Computed values

CsSbO2 (space group C2/c, monoclinic) by PBEsol => volume per atom 23.4 Å³ per atom
Ta2WCN2 (space group Amm2, orthorhombic) by PET-OMAD-S (machine-learned potential) => volume per atom 11.3 Å³ per atom
IrPtSi2 (space group P21/m, monoclinic) by PET-MAD-S 1.6 (machine-learned potential) => volume per atom 14.7 Å³ per atom
rock-salt TiN (space group Fm-3m) by r²SCAN => volume per atom 9.5 Å³ per atom [expt.: volume = 9.51 Å³/atom (diffraction)]
Mn2SbBi (space group P-6m2) by PBE => volume per atom 21.7 Å³ per atom
cubic perovskite LAO by r²SCAN => volume per atom 10.8 Å³ per atom [expt.: volume = 11.08 Å³/atom (diffraction)]
trigonal antimony triiodide by MACE-MPA-0+D3(BJ) (machine-learned potential) => volume per atom 39.7 Å³ per atom [expt.: volume = 42.20 Å³/atom (diffraction)]
Ga2AlP3 (space group I-4m2) by r²SCAN => volume per atom 20.4 Å³ per atom
AlB2P3 (space group Cmc21, orthorhombic) by PBE => volume per atom 14.4 Å³ per atom
HgZnSe2 (space group P3m1, trigonal) by Stillinger-Weber (force field) => volume per atom 25.3 Å³ per atom
alpha-tantalum hemicarbide by PBE => volume per atom 14.0 Å³ per atom [expt.: volume = 13.77 Å³/atom (293 K, diffraction)]
Zn4S3Se (space group Amm2, orthorhombic) by PBE => volume per atom 21.0 Å³ per atom
ZnCdS2 (space group P-4m2, tetragonal) by PBEsol => volume per atom 21.8 Å³ per atom
Zr3Te2S (space group R32, rhombohedral) by RPBE => volume per atom 22.6 Å³ per atom
CsRbGeF6 (space group F-43m) by rSCAN => volume per atom 18.7 Å³ per atom
Sr2H2BrCl (space group P4mm, tetragonal) by WC => volume per atom 20.1 Å³ per atom
InAlZnO4 (space group R3m, rhombohedral) by SevenNet-l3i5 (machine-learned potential) => volume per atom 11.6 Å³ per atom
InAlN2 (space group P3m1) by MACE-MPA-0 (machine-learned potential) => volume per atom 13.2 Å³ per atom
Ge5SnSiC5 (space group Pm) by PBE+D3(BJ) => volume per atom 14.2 Å³ per atom
hcp aluminum by MACE-MPA-0 (machine-learned potential) => volume per atom 16.5 Å³ per atom [expt.: Al (Fm-3m): volume = 16.60 Å³/atom (diffraction)]
rocksalt strontium sulphide (space group Fm-3m, cubic) by PBE => volume per atom 27.8 Å³ per atom [expt.: volume = 27.14 Å³/atom (diffraction)]
reidite (zirconium orthosilicate) by PBE => volume per atom 10.1 Å³ per atom [expt.: volume = 9.81 Å³/atom (diffraction)]
ZrTi3O8 (space group Cmmm, orthorhombic) by PBE+U => volume per atom 11.5 Å³ per atom
Bi4O4IBr3 (space group Pm) by PBEsol => volume per atom 22.3 Å³ per atom